r2SCAN+D4 predicts that MgSrS2O8 (space group R-3, no. 148) has a minimum optical phonon frequency ω_min at the Γ point (imaginary modes negative) of 108.7 cm⁻¹, an orientationally averaged electronic relative permittivity εr,∞ of 2.647, an orientationally averaged refractive index in the long-wavelength limit of 1.627 and an optical birefringence (extraordinary minus ordinary) of -0.025.
DFT (PBEsol) gives NaBrF4 (space group I-4, no. 82) (remark: doubtful) a minimum optical phonon frequency ω_min at the Γ point (imaginary modes negative) of 57.40 cm⁻¹.
GAM gives SnHf3O8 (space group C2/m, no. 12) a minimum optical phonon frequency ω_min at the Γ point (imaginary modes negative) of 80.30 cm⁻¹.
PET-OMat-S (machine-learned potential) predicts that AgCuAl2 (space group R3m) has a minimum optical phonon frequency ω_min at the Γ point (imaginary modes negative) of 83.22 cm⁻¹.
DFT (PBEsol) predicts that Cs2Sb2SeTe3 (space group P1, no. 1) has a minimum optical phonon frequency ω_min at the Γ point (imaginary modes negative) of 21.52 cm⁻¹, an orientationally averaged electronic relative permittivity εr,∞ of 7.146 and an orientationally averaged refractive index in the long-wavelength limit of 2.673.
DFT (PBEsol) predicts that Pd2Si (space group Immm, no. 71) has a minimum optical phonon frequency ω_min at the Γ point (imaginary modes negative) of 99.50 cm⁻¹, a basal-plane ρe-ph at 300 K of 7.178 uOhm cm, a 300 K lattice-scattering resistivity along c of 10.33 uOhm cm, an EPC constant λ of 0.328 and a conduction-electron mean free path at 300 K of 12.24 nm. As measured, Pd2Si (Fe2P type, P-62m) has a resistivity of 18.9 μΩ cm (single crystal, in the basal plane, 298 K). As measured, Pd2Si (P-62m) has a resistivity of 13.73 μΩ cm (single crystal, along c, 293 K).
r2SCAN meta-GGA predicts that inverse perovskite InTi3N (+1.5% strain applied along the [001] axis) has a minimum optical phonon frequency ω_min at the Γ point (imaginary modes negative) of 165.3 cm⁻¹.
r2SCAN meta-GGA gives ZnAs (space group Pbca, no. 61) (at 16 GPa) a minimum optical phonon frequency ω_min at the Γ point (imaginary modes negative) of 47.12 cm⁻¹, a direction-averaged lattice contribution to the thermal conductivity at 300 K of 4.960 W/m-K and an average lattice thermal conductivity of the isotopically pure crystal at 300 K of 4.994 W/m-K. When ZnAs (Pbca) at ambient pressure is measured, the thermal conductivity is 2 W/(m K) (295 K, total conductivity measured at 2-400 K).
PET-OMAD-S+D3(BJ) (machine-learned potential) gives GaIn3P3As (space group Pm, no. 6) a minimum optical phonon frequency ω_min at the Γ point (imaginary modes negative) of 50.94 cm⁻¹.
DFT (PBEsol) gives Na4ZnAs2 (space group R-3m) (-2.4% biaxial strain in the (0001) plane) a minimum optical phonon frequency ω_min at the Γ point (imaginary modes negative) of 39.31 cm⁻¹.
MACE-MPA-0 (machine-learned potential) predicts that wurtz-kesterite ZnAg2SiS4 (-1% strain applied along the [001] axis) has a minimum optical phonon frequency ω_min at the Γ point (imaginary modes negative) of 28.98 cm⁻¹.
r2SCAN meta-GGA gives CdO (space group I4/m, no. 87) (+1.2% strain applied along the [100] axis) a minimum optical phonon frequency ω_min at the Γ point (imaginary modes negative) of 35.77 cm⁻¹.